First-principles data

At the r²SCAN level, monoclinic CoTi2Si2 (C2/m, monoclinic) shows an a-axis lattice constant of 9.436 Å, a unit-cell edge length b of 3.718 Å, a cell length c of 8.896 Å, a ρ of 5.096 g/cm³, a ⟨d_NN⟩ of 2.355 Å and a conventional unit-cell parameter β of 118.3 deg. According to HSE, Au2CoSn (F-43m) has an electronic density of states near the Fermi level (within about 0.2 eV) of 0.202 states/eV per atom, a spin polarisation in the vicinity of the Fermi level of -11.76 % and a largest local magnetic moment (spin contribution) of 1.974 μ_B. At the TM level, orthorhombic FePd3Au (Cmcm, orthorhombic) shows an electronic density of states near the Fermi level (within about 0.2 eV) of 0.594 states/eV per atom, a spin polarisation in the vicinity of the Fermi level of -49.77 % and a largest local magnetic moment (spin contribution) of 3.313 μ_B. According to AM05, monoclinic Cd4SnSTe2Se2 (C2/m, monoclinic) (remark: doubtful: it includes the strain energy of another functional's geometry) has an E_f of -0.39 eV/atom. At the SevenNet-0 (machine-learned potential) level, trigonal Eu2SiN2O2 (P-3m1, trigonal) shows an E_f of -1.42 eV/atom. According to HSE, beta-MoGe2 has an electronic density of states near the Fermi level (within about 0.2 eV) of 0.064 states/eV per atom. According to PET-OMat-S (machine-learned potential), orthorhombic Zr3Pt4Ge4 (Immm, orthorhombic) (remark: without LO-TO splitting) has a highest phonon wavenumber at q = 0 (without LO–TO splitting) of 279 cm^-1. At the HSE level, Sc2ZnGeO5 (P3m1) shows a calculated minimum direct band gap of 3.251 eV and a median optical transition energy E_med of 7.521 eV. At the r²SCAN level, rhombohedral KCuF6 (R-3, rhombohedral) shows a C44 of 6.61 GPa, an isotropic aggregate V_P of 3.220 km s⁻¹, a polycrystalline shear wave velocity of 1.687 km s⁻¹ and a Θ_D (elastic) of 236.5 K. At the GGA-PBEsol level, tetragonal CoPt12Li3 (P4/mmm, tetragonal) shows a net magnetization of 0.17 μB per atom. At the GW (G0W0 from PBEsol) level, cubic InTe (Pm-3m, cubic) shows a calculated energy gap of 0.00 eV. Experiment gives InTe (tetragonal TlSe-type, I4/mcm) a band gap of 0.4 eV (77 K, scanning tunnelling spectroscopy). At the GGA-PBEsol level, tetragonal CrB (I4_1/amd, tetragonal) shows an electronic density of states near the Fermi level (within about 0.2 eV) of 0.527 states/eV per atom. According to optB86b-vdW, orthorhombic Nb3W6Ta2Mo (Immm, orthorhombic) (at 1.5 GPa) has a calculated energy gap of 0.00 eV. At the HSE06@PBE level, monoclinic TeBr (C2/m, monoclinic) (+1.12% shear strain between [010] and [100]) shows a calculated minimum direct band gap of 1.548 eV. According to r²SCAN, Ti3Ru2Cu (P4/mmm) has an electronic density of states near the Fermi level (within about 0.2 eV) of 0.678 states/eV per atom. At the optB88-vdW level, cubic NpBi (Fm-3m, cubic) shows an average volume per atom of 32.7 Å³/atom. At the vdW-DF2 level, Cd4ZnS5 (R3m) shows a calculated energy gap of 1.23 eV. At the r²SCAN level, monoclinic YInN2 (C2/m, monoclinic) shows a hole effective mass m_h* harmonically averaged over directions of 0.629 m0. At the GGA-PBEsol level, tetragonal YbNi2Ge2 (I4/mmm, tetragonal) (+1.5% uniaxial strain along [001]) shows an electronic density of states near the Fermi level (within about 0.2 eV) of 0.636 states/eV per atom, an energy difference ΔE with respect to the unstrained lattice of 1.274 meV per atom and a uniaxial stress (tension positive) of 1.551 GPa. According to MACE-MPA-0 (machine-learned potential), orthorhombic LaLu2NbO7 (Cmcm, orthorhombic) has an E_f of -3.51 eV/atom. According to vdW-DF-C09, orthorhombic Ca2LaInS4 (Cmmm, orthorhombic) (remark: doubtful: it includes the strain energy of another functional's geometry) has an energy difference ΔE with respect to the P2/m ordered configuration of -5.411 meV per atom. According to HSE12s, AgAlS2 (Pna21) (+3% uniaxial strain along [001]) has an electron effective mass of 0.24 m0. According to mTASK, orthorhombic CdHgS2 (Pna2_1, orthorhombic) (-0.75% biaxial strain in the (001) plane) has an electron effective mass of 0.16 m0. According to r2SCAN-L, rhombohedral CsErO2 (R-3m, rhombohedral) (remark: doubtful) has a hole effective mass m_h* harmonically averaged over directions of 1.285 m0.